Computed values

ZrSiSe in P4/nmm
functional: PBEsol
average volume per atom: 18.0 Å3/atom
measured: volume 18.30 Å³/atom (diffraction)

Ti₃Mo in Fm-3m
functional: r²SCAN
E_form: -0.01 eV/atom

(210) TaPtGa surface in F-43m
functional: r²SCAN
work function: 4.31 eV

Zr₅CuAlTe₂ in Cmc2₁
functional: r2SCAN+rVV10
average volume per atom: 21.4 Å3/atom

AlN in F-43m, temperature: 300, grain: 20
functional: PBEsol
lattice thermal conductivity along the most conductive direction at room temperature from the Boltzmann transport equation with PBEsol: 288.79 W/m-K
average κL at room temperature without isotope scattering (PBEsol, phonon BTE): 289.10 W/m-K
relative contribution of four-phonon processes to the scattering of heat-carrying modes at room temperature, from the Boltzmann transport equation with the PBEsol functional: 2.4 %
phonon mean free path at 50% cumulative lattice thermal conductivity at room temperature (BTE, PBEsol): 165.2 nm
PBEsol lattice thermal conductivity κa at room temperature from the Peierls–Boltzmann equation: 288.79 W/m-K
lattice thermal conductivity along the b axis at room temperature from the Boltzmann transport equation with PBEsol: 288.79 W/m-K
measured: AlN (2H, P63mc): thermal conductivity 2.85 W/(cm K)

CuCdAlTe₃ in Cm
functional: AMSET without the carriers' screening of phonons (r2SCAN's bands fitted to HSE06's, with spin-orbit coupling)
μh (AMSET, 600 K): 44 cm²/Vs
peak thermoelectric power factor (PF) for holes calculated with AMSET at 600 K: 15.0 μW/(cm K²)
S (AMSET, p = 10¹⁹ cm⁻³, T = 600 K): 335 uV/K
figure of merit zT at 600 K and optimal hole doping, using an assumed value of κl: 0.47
hole drift mobility along the second-best axis at T = 600 K from AMSET: 32 cm²/Vs
hole POP scattering rate at 600 K (undoped crystal): 81.2 per ps

ScNb₃O₆ in P6₃22
functional: r²SCAN
K0: 183 GPa

TlLaTeSe in F-43m, temperature: 300
functional: r2SCAN+rVV10
r2SCAN-BTE phonon thermal conductivity at room temperature, maximised over all directions: 0.90 W/m-K
average LTC at room temperature excluding isotope scattering, from r2SCAN Boltzmann transport calculations: 0.91 W/m-K
four-phonon scattering fraction for heat-carrying modes at room temperature from the Boltzmann transport equation with r2SCAN: 10.9 %
κ-weighted median phonon MFP (r2SCAN, BTE, 300 K): 29.7 nm
phononic thermal conductivity κph parallel to the crystallographic a axis at room temperature from the BTE at the r2SCAN level: 0.90 W/m-K
phonon thermal conductivity along b at room temperature from r²SCAN Boltzmann transport calculations: 0.90 W/m-K

Li2BaTb2Sc2Te6 in R-3m
functional: r²SCAN
mass density: 5.98 g/cm3
energy above the lowest-energy combination of other phases: 64 meV atom⁻¹
total density of states (TDOS) at EF: 0.36 per eV per atom

Ca₂BAsN₄ in I-4
functional: r²SCAN
mass density: 4.11 g/cm3
energy above the lowest-energy combination of other phases: 182 meV atom⁻¹
cohesive energy (E_coh): 4.82 eV/atom

Li2CaO in P4/nmm
functional: r²SCAN
mass density: 1.69 g/cm3
energy above the lowest-energy combination of other phases: 31 meV atom⁻¹
cohesive energy (E_coh): 3.60 eV/atom
total density of states (TDOS) at EF: 0.25 per eV per atom

ordered In₀.₅Al₀.₅F₃ in P312
functional: r²SCAN
mass density: 4.51 g/cm3
energy above the lowest-energy combination of other phases: 17 meV atom⁻¹
cohesive energy (E_coh): 4.73 eV/atom